Calculated properties

| Compound | Space group | Method | Volume [Å³/atom] | lab value |
|---|---|---|---|---|
| BAs | Fmm2, No. 42 | GFN1-xTB (tight binding) | 18 | BAs (F-43m): volume 13.63 Å³/atom (diffraction) |